Computed values

At the PBEsol level, Sn$_2$CaSe$_3$ (Immm, No. 71) (strained +1.5% in shear between [001] and [010]) (remark: doubtful) shows a static dielectric constant of 95.4.

According to HSE06, Co$_4$Ca$_2$B$_4$ON (Cmmm, No. 65) has a theoretical band gap of 0.00 eV.

At the optPBE-vdW level, PdNiMg$_2$ (Fm-3m, No. 225) shows a density of states within about 0.2 eV of the Fermi level of 0.522 states/eV per atom and a mean Fermi velocity of 5.845 10⁵ m/s.

According to HSE06, Ag$_2$AuMg$_3$ (P4/mmm, No. 123) has a lowest optical phonon at the zone centre (negative if imaginary) of 65.83 cm⁻¹.

At the LDA level, LaMg$_2$Ca (Immm, No. 71) shows a density of states within about 0.4 eV of the Fermi level of 0.957 states/eV per atom.

According to HSE12s, MgZnSr$_4$ (P4/mmm, No. 123) has a bulk modulus of 16 GPa.

At the r2SCAN+rVV10 level, TiHgCu$_2$Se$_2$Te$_2$ (Fmm2, No. 42) shows a formation energy of -0.41 eV/atom.

At the HSE06 level, Y4TiAl5 (P4/mmm) shows a density of states within about 0.2 eV of the Fermi level of 0.247 states/eV per atom, a spin polarisation near the Fermi level of -16.97 % and a largest spin moment on one atom of 1.188 μB.

According to HSE06, LiCaAs (I4/mmm, No. 139) has a volume of 21.9 Å³/atom.

At the LDA level, Ga$_4$Se$_3$S (P6$_3$mc, No. 186) ((0001) biaxial strain, ε = -1.2%) shows a theoretical smallest direct gap of 1.129 eV.

According to LAK, Li2MgIn (Fm-3m) has a volume of 19.3 Å³/atom.

At the WC level, ZnMgSe$_2$ (P-4m2, No. 115) (under 3 GPa pressure) shows a volume of 23.1 Å³/atom.

According to MACE-MPA-0 (machine-learned potential), AgIrRu$_2$ (Pmmm, No. 47) (remark: without LO-TO splitting) has a highest zone-center phonon of 167 cm-1.

In experiments on Ti3Sb (Pm-3n), the volume is 17.76 Å³/atom (diffraction). According to r2SCAN, Ti$_3$Sb (Pm-3m, No. 221) has a volume of 17.8 Å³/atom.

At the r2SCAN+rVV10 level, YMgNO (P4/mmm, No. 123) (remark: doubtful) shows a hole mass (harmonic mean over directions) of 0.360 m_e.

According to vdW-DF3-opt1, Mg2CuIn (Cmmm) has a density of states within about 0.2 eV of the Fermi level of 0.290 states/eV per atom and a mean Fermi velocity of 10.17 10⁵ m/s.

In the lab, Mn3Ge (phase not stated) shows a band gap of 0 eV (a metal, no gap). According to HISS, L12 Mn3Ge (Pm-3m) has a theoretical band gap of 0.00 eV.

At the PET-OMat-S (machine-learned potential) level, Pb5Sn3Se8 (R-3m) (on the lattice of Cd5Sn3Se8) (remark: without LO-TO splitting) shows a highest zone-center phonon of 173 cm-1.

According to r2SCAN+rVV10, NbAlPb$_2$O$_6$ (Fm-3m, No. 225) (strained +2.4% in shear between [001] and [110]) has an energy relative to the unstrained cell of 2.517 meV/atom and a shear stress of 2.806 GPa.

At the r2SCAN level, Sc2GaAlN4 (P3m1) shows an electron effective mass of 0.30 m_e.

Experimentally, HfO2 (phase not stated) has a refractive index of 1.95 (infrared). At the HSE06+BSE level, HfO2 (P42/nmc) shows a refractive index at 589 nm with excitons of 2.259.

According to optB88-vdW, Hf3Te2 (I4/mmm) (+0.75% biaxial strain in the (001) plane) has a volume of 25.5 Å³/atom.

At the DD-r2SCANH level, CdBaS$_2$O$_8$ (R-3, No. 148) shows a theoretical band gap of 8.78 eV.

According to PET-OMAD-S (machine-learned potential), antiperovskite Sc$_3$CSn has a volume of 18.0 Å³/atom.